DFT results

| compound | symmetry | method | remark | result | measured |
|---|---|---|---|---|---|
| trigonal MgTeCl<sub>6</sub> | P-31m | r2SCAN+rVV10 | - | mass per unit volume 2.83 g/cm^3; energy relative to competing phases 6 meV per atom; cohesion energy 2.86 eV/atom | - |
| rhombohedral KYTe<sub>2</sub> | R-3m | HSE | - | calculated E<sub>g</sub>^dir 3.02 eV | - |
| Rb2SeI2Br4 | I4/m | r2SCAN, of the electrons alone, at long wavelengths | - | birefringence magnitude 0.266; refractive index 2.218 | - |
| Sr2GaNbO6 | R-3 | r²SCAN | - | magnetic moment per atom 0.0 μB per atom | - |
| Ca2InS2Br3 | C2/m | an optimally tuned hybrid (PBE-based) | - | optimally tuned short-range exact-exchange fraction 28.9 %; position variance ⟨r²⟩ − ⟨r⟩² of the tuning Wannier function 2.05 Å² | - |
| hexagonal Zr<sub>2</sub>Ni<sub>12</sub>P<sub>7</sub> | P-6 | r²SCAN | - | enthalpy of formation -0.8 eV/atom | - |
| Ba4GeTe2 | I-42d | HSE | - | calculated energy band gap 1.1 eV | - |
| triclinic LiReO<sub>4</sub>·H<sub>2</sub>O | P-1 | r²SCAN | - | maximum phonon frequency ω<sub>max</sub> at the Gamma point (no NAC) 3768 cm-1; Raman shift of the strongest line from 700 to 1400 cm⁻¹ 1017 cm-1; dS/dΩ of the strongest Raman line within 700–1400 cm⁻¹ 127.9 10⁻⁹ per cm and steradian; differential Raman cross-section per unit volume summed over all non-LO lines between 700 and 1400 cm⁻¹ 189.6 10⁻⁹ per cm and steradian; fraction of the full spectrum's integrated Raman intensity due to the strongest line from 700 to 1400 cm⁻¹ 26 % | - |
| cubic LaAsO<sub>3</sub> | Pm-3m | r2SCAN+rVV10 | - | enthalpy of formation -2.1 eV/atom | - |
| BiTeI | P3m1 | HSE | - | calculated E<sub>g</sub>^dir 1.73 eV | BiTeI (P-3m1): band gap = 0.38 eV |
| Cd2SeS | Pmc21 | HSE | - | V/N 27 A^3/atom | - |
| rhombohedral Th<sub>2</sub>SbP | R-3m | r²SCAN | - | calculated energy band gap 0.0 eV | - |
| orthorhombic Li<sub>2</sub>SiO<sub>3</sub> | Cmc2<sub>1</sub> | r²SCAN | without LO-TO splitting | highest-frequency Γ mode without LO–TO splitting 1035 cm-1 | - |
| cubic AgScS<sub>2</sub> | Fd-3m | r2SCAN+rVV10 | without LO-TO splitting | highest-frequency Γ mode without LO–TO splitting 314 cm-1 | - |
| orthorhombic KLi<sub>2</sub>BO<sub>3</sub> | Amm2 | GGA-PBEsol | - | optical permittivity ε<sub>opt</sub> 2.26; lowest Γ-point optical vibrational wavenumber 66 cm-1; ω<sub>max</sub>(Γ) with LO–TO splitting 1333 cm-1; 1/ε<sub>∞</sub> − 1/ε_0 0.253 | - |
| orthorhombic ScGaOBr<sub>2</sub> | Cmcm | HSE | - | calculated E<sub>g</sub>^dir 3.67 eV | - |
| trigonal Li<sub>2</sub>IBr | P3m1 | r2SCAN+D4 | - | enthalpy of formation -1.5 eV/atom | - |
| orthorhombic Nb<sub>3</sub>GeC(130) surface | Cmcm | r²SCAN | - | E<sub>surf</sub> 1.8 J/m^2 | - |
| tetragonal YNiP | I4<sub>1</sub>md | r²SCAN | - | enthalpy of formation -1.3 eV/atom | - |
| MgZn7 | P-6m2 | GGA-PBEsol | - | mass per unit volume 6.81 g/cm^3; D(E<sub>F</sub>) 0.26 per eV per atom | - |
| Pb2BiO2 | P21/c | rev-vdW-DF2 | - | V/N 25 A^3/atom | - |
| orthorhombic CsPO<sub>3</sub> | Pnma | r2SCAN+rVV10 | - | magnetic moment per atom 0.0 μB per atom | - |
| orthorhombic MgIn<sub>2</sub> | Cmmm | PBEsol with the coupling to phonons | - | linear specific heat coefficient 4.42 mJ/(mol K²) | - |
| zinc blende GaAs | F-43m | HSE | - | V/N 23 A^3/atom | volume = 22.59 Å³/atom (diffraction) |